## orthorhombic SrCuMn$_{2}$Se$_{4}$ (space group Cmcm, #63)
r2SCAN meta-GGA results
theoretical energy gap E$_{g}$ in the insulating spin channel: 1.17 eV

## monoclinic TlSrFeCl$_{5}$ (space group C2/c, #15)
r²SCAN+U+rVV10 results
Fe-projected spin moment magnitude from a calculation with spin-orbit coupling: 3.52 μ_B
net spin moment with SOC: 4.00 μB per formula unit

## triclinic Zn$_{2}$(SO$_{3}$)(SO$_{4}$) (space group P-1, #2)
r2SCAN meta-GGA results
heat of formation: -1.44 eV/atom

## ZrCrAl5 (space group P4/mmm)
r2SCAN meta-GGA results
mean Bader effective charge Q$_{B}$ of Zr: 1.03 e
mean Bader effective charge Q$_{B}$ of Cr: -1.39 e
mean Bader effective charge Q$_{B}$ of Al: 0.07 e

## orthorhombic CrPdAs (space group Pnma, #62)
r2SCAN meta-GGA results
Cr magnetic moment: 3.32 μ_B
Pd magnetic moment: -0.13 μ_B
As magnetic moment: -0.20 μ_B

## hexagonal Mg$_{6}$RhSb$_{2}$ (space group P-62m, #189)
r2SCAN meta-GGA results
avg. Im ε$_{inter}$ for λ from 800 to 2500 nm: 22

## HgInVI6 (space group P312)
r²SCAN+U+rVV10 results
net magnetization: 0.00 μ_B/atom

## triclinic BiFe$_{2}$SnO$_{6}$ (space group P1, #1)
r²SCAN+U results
net spin moment with SOC: 1.00 μB per formula unit

## trigonal K$_{3}$HgNi$_{2}$F$_{9}$ (space group P-3m1, #164)
HSE06 hybrid DFT results
maximum absolute site-projected moment within Ni spheres: 1.74 μ_B

## orthorhombic FeNiSi (space group Pnma, #62)
r2SCAN meta-GGA results
d ln M/d ln V: 1.21
bulk modulus of elasticity: 167 GPa

## tetragonal Hf$_{4}$Ir$_{3}$Zn (space group I4/mmm, #139)
r2SCAN meta-GGA results
wavelength at the reflectance minimum: 400 nm
dip reflectance: 37 %

## PdAg2Zn5 (space group I4/mmm)
r2SCAN meta-GGA results
bare Drude plasma energy: 8.16 eV
minimum principal-axis bare plasma energy ħω_p,min: 7.43 eV
lowest plasmon energy ħω_pl: 10.93 eV
quasi-static Q$_{LSPR}$ (−ε$_{1}$/ε$_{2}$) at 633 nm: 0.96
α$_{s}$ (opaque sample): 22 %
visible transmittance T$_{vis}$ at a film thickness of 10 nm: 31 %

## orthorhombic YNi$_{4}$Sn (space group Cmmm, #65)
r2SCAN meta-GGA results
bare Drude plasma energy: 4.39 eV
minimum principal-axis bare plasma energy ħω_p,min: 4.05 eV
lowest plasmon energy ħω_pl: 14.76 eV
quasi-static Q$_{LSPR}$ (−ε$_{1}$/ε$_{2}$) at 633 nm: 0.55
α$_{s}$ (opaque sample): 35 %
visible transmittance T$_{vis}$ at a film thickness of 10 nm: 30 %

## Ca3Cu8Ga3 (space group C2/m)
r2SCAN meta-GGA results
ε$_{2}$^inter(3 eV): 8.0
ε$_{2}$^inter(5 eV): 4.9

## K6H2Cl3F (space group C2/m)
r²SCAN+rVV10 results
effective hole mass parallel to b: 3.5 m_0

## rhombohedral Na$_{2}$TlCeI$_{6}$ (space group R3, #146)
r²SCAN+U results
hull distance: 25 meV per atom
ρ: 4.44 g/cm^3

## orthorhombic Sr$_{6}$Ag$_{3}$Fe$_{5}$O$_{10}$Se$_{4}$ (space group C222, #21)
r2SCAN meta-GGA results
Se 4p orbital occupancy per atom: 5.1
normalized first moment of the occupied Se 4p projected density of states about E$_{F}$: -3.85 eV

## orthorhombic BaPtAl$_{4}$ (space group Pmma, #51)
r2SCAN meta-GGA results
unscreened plasma frequency: 3.00 eV
Fermi-surface rms average of v$_{F}$: 5.81 ×10⁵ m/s
ρ$_{0λ}$ product: 32.8 ×10⁻¹⁶ Ω m²
lowest Drude plasma frequency: 2.39 eV
largest principal plasma frequency: 3.69 eV
ρ$_{0λ}$ along the best axis: 21.4 ×10⁻¹⁶ Ω m²

## rhombohedral LaMgPt$_{2}$ (space group R-3m, #166)
r2SCAN meta-GGA results
ε$_{2}$^inter(3 eV): 14
ε$_{2}$^inter(5 eV): 6.1

## tetragonal Y$_{2}$ScZn (space group P4mm, #99)
r2SCAN meta-GGA results
net magnetization: 0.00 μ_B/atom

## tetragonal LaSnTe (space group I4/mmm, #139)
r²SCAN+rVV10 results
volume: 31.4 Å3/atom

## tetragonal Ti$_{5}$Pt$_{4}$Zn (space group P4/mmm, #123)
r2SCAN meta-GGA results
nearest-neighbour Ti–Pt distance: 2.77 Å
nearest-neighbour Ti–Zn distance: 2.79 Å

## monoclinic CrTeSe (space group P2$_{1}$/m, #11)
r²SCAN+rVV10 results
unscreened plasma frequency: 3.41 eV
Fermi-surface rms average of v$_{F}$: 4.98 ×10⁵ m/s
ρ$_{0λ}$ product: 22.4 ×10⁻¹⁶ Ω m²
lowest Drude plasma frequency: 2.61 eV
largest principal plasma frequency: 4.40 eV
ρ$_{0λ}$ along the best axis: 13.7 ×10⁻¹⁶ Ω m²

## hexagonal Cu$_{2}$Au$_{3}$Zn$_{3}$ (space group P-62m, #189)
r2SCAN meta-GGA results
CIE 1976 lightness: 84
a* coordinate in CIELAB color space: -1
CIELAB b* (+ yellow, − blue): 4
C* (CIELAB color): 4

## orthorhombic CrIrO$_{4}$ (space group Cmmm, #65)
r²SCAN+U results
electric field gradient (EFG) V$_{zz}$ at chromium nuclei: -2.42 ×10²¹ V/m²
(V$_{xx}$ − V$_{yy}$)/V$_{zz}$ at the Cr site: 0.69
Cr quadrupolar coupling constant C$_{Q}$ (absolute value): 8.77 MHz
maximum chromium nuclear quadrupole resonance (NQR) frequency: 4.72 MHz

## double perovskite Sr$_{2}$InSbO$_{6}$
HSE06 hybrid DFT results
theoretical band gap: 3.56 eV
measured: optical gap = 4.0 eV (roughly, leaving aside a weak absorption at lower energies, at room temperature, by diffuse reflectance, on a powder)

## CaMg2MnH8 (space group P-3m1, #164)
HSE06 hybrid DFT results
maximum absolute site-projected moment within Mn spheres: 0.75 μ_B

## RaBr2F8 (space group I-4)
r2SCAN meta-GGA results
Br 4p orbital occupancy per atom: 3.3
occupied Br 4p band centre relative to the VBM: -3.82 eV
F 2p orbital occupancy per atom: 5.5
occupied F 2p band centre relative to the VBM: -3.01 eV

## monoclinic AgSeCl$_{4}$ (space group C2/c, #15)
r²SCAN+rVV10 shifted to the HSE06 gap results
refractive index at 589 nm normal to the ab plane: 0.64
refractive index along the b axis at 589 nm: 2.12
refractive index along the a axis at 589 nm: 2.33

## tetragonal SrNb$_{5}$O$_{8}$ (space group P4/m, #83)
r2SCAN meta-GGA results
mean Bader atomic volume of strontium: 17.3 Å^3
mean Bader atomic volume of niobium: 11.8 Å^3
mean Bader atomic volume of oxygen: 12.6 Å^3

## monoclinic Ag$_{4}$ZnGa$_{5}$ (space group C2/m, #12)
r2SCAN meta-GGA results
Re ε$_{r}$ at 633 nm wavelength: -25
imaginary relative permittivity (2nk) at 633 nm: 20

## orthorhombic TaFeP (space group Pnma, #62)
HSE06 hybrid DFT results
theoretical energy gap including spin-orbit interaction: 0.00 eV